Calculations on Mn5H2F8 (Pmn21) with r²SCAN+U yield a volume of 13 Å³ per atom.

As measured, UB2 (P6/mmm) has a volume of 11.28 Å³/atom (diffraction). With r2SCAN meta-GGA, we obtain for AlB2-type uranium diboride a volume of 11 Å³ per atom.

With r²SCAN+U, we obtain for monoclinic potassium hexafluoronickelate(III) (K3NiF6) (C2/m) a volume of 17 Å³ per atom.

Calculations on orthorhombic Ac2MgVO6 (Pmna) with PBE+U yield a volume of 13 Å³ per atom.

With r²SCAN+rVV10, we obtain for tetragonal Ba3CoO5 (I4/mcm) a volume of 17 Å³ per atom.

With r2SCAN meta-GGA, we obtain for hexagonal PaUTi (P-6m2) a volume of 20 Å³ per atom.

Experimentally, MgSiO3 (R-3) has a volume of 8.75 Å³/atom (diffraction). With HSE06 hybrid DFT, we obtain for akimotoite (magnesium metasilicate) a volume of 9 Å³ per atom.

Calculations on MgZrNb2S6 (Cm) with r2SCAN meta-GGA yield a volume of 20 Å³ per atom.

Calculations on orthorhombic BaPd3Si2 (Imma) with r2SCAN meta-GGA yield a volume of 18 Å³ per atom.

Measurements on K2Cu(CO3)2 (Fdd2) find a volume of 14.11 Å³/atom (diffraction). Calculations on K2Cu(CO3)2 (Fdd2) with r2SCAN meta-GGA yield a volume of 14 Å³ per atom.

With DFT (PBE), we obtain for orthorhombic CsTlLuF5 (C2221) a volume of 21 Å³ per atom.

Calculations on rhombohedral CsAs4O6Cl (R3m) with r²SCAN+rVV10 yield a volume of 20 Å³ per atom.

Calculations on tetragonal BaPdPtSb2 (I4/mmm) with r2SCAN meta-GGA yield a volume of 25 Å³ per atom.

With r2SCAN meta-GGA, we obtain for triclinic Cs2HgSn (P1) a volume of 48 Å³ per atom.

With r²SCAN+rVV10, we obtain for HgTl2SiPo4 (I-42m) a volume of 33 Å³ per atom.

With r2SCAN meta-GGA, we obtain for U3BC2 (C2/m) a volume of 14 Å³ per atom.